Crystal	Symmetry	Case	Method	Calculated smallest direct gap [eV]	experiment
rock-salt YN	Fm3̄m	(001) biaxial strain, ε∥ = +1.5%, ε⊥ = 0	r2SCAN meta-GGA	1.020	unstrained YN (Fm-3m): smallest direct gap 1.45 eV (powder, optical absorption edge)
InBiTe2	R3m	-	B1WC	0.859	-
SrMg₅Te₆	C2/m	-	HSE06 hybrid DFT	2.048	-
Al4TeSeS2	R3m	at 2 GPa	evGW0@PBEsol	2.197	-
MgAg₂SiS₄	I4̄2m	-	HSE06 hybrid DFT	2.729	-
Al₂Tl₂SSe₃	P3m1	-	ωB97X	5.819	-
WSeCl₄	P1̄	-	r2SCAN+D3(BJ)-ATM	1.652	-
Sr3AsP	Pmmn	-	HSE06 hybrid DFT	1.468	-
NaGeCl3	R3c	+2.25% biaxial strain in the (0001) plane, other dimensions held	r2SCAN+D3(BJ)-ATM	4.274	-
Cs₃Au₂I	Immm	using the Cs₃Au₂Br cell parameters	DD-r2SCANH	4.324	-
BSi₂P	I4̄2d	at a pressure of 8 GPa	r2SCAN meta-GGA	0.437	-
ThO₂	Fm3̄m	[111] axis strained by -2.25%, remaining dimensions unchanged	MS0	5.015	unstrained ThO2 (fluorite, Fm-3m): band gap 6.0 eV
CsBrF₂	R3̄m	-	RS-DDH	6.905	-
Ba₂BiNbO₆	C2/m	-	HSE06 hybrid DFT	3.190	Ba2BiNbO6 (double perovskite, R-3): smallest direct gap 3.24 eV (film, UV-vis transmission and reflection)
Ba₂YSbO₆	R3̄	-	HSE06 hybrid DFT	5.731	-
Li₃Lu₂ScPt₃Sn₃	Imm2	-	PBE0-1/3+SOC	2.106	-